formula  symmetry  measured  theory  volume [Å³ per atom]
CaI3(SCN)  P21  -  r2SCAN+rVV10  32.4
CdSeO4  Pmn21  -  r2SCAN+rVV10  13.2
Ba4PdTe3  Im-3m  -  r2SCAN+rVV10  35.4
NeHg2SbF6  P-1  -  r2SCAN+rVV10  17.4
Cs2BrCl5  P21/m  -  r2SCAN+rVV10  33.4
Zr4C3Se  R-3m  -  PBEsol  14.4
NaCl-type CsH  -  volume 32.40 Å³/atom (diffraction)  r2SCAN  32.5
CdBr2  P-3m1  -  r2SCAN+rVV10  28.7
Hf2TiSb  I-4  -  r2SCAN  21.1
Li9Ag3Sb4  P-43m  -  r2SCAN  17.9
As2P2S4  C2/c  -  r2SCAN  26.4
Rb2PbGeBr6  P21  -  r2SCAN  37.2
(H3O)H2OF  C2/m  -  r2SCAN+rVV10  7.4
Ba2NbO4  I4/mmm  -  r2SCAN+rVV10  15.9
KOCN  Amm2  -  r2SCAN  19.5
anatase-type ZrO2  I41/amd  ZrO2 (P21/c): volume 11.70 Å³/atom (diffraction)  r2SCAN  14.3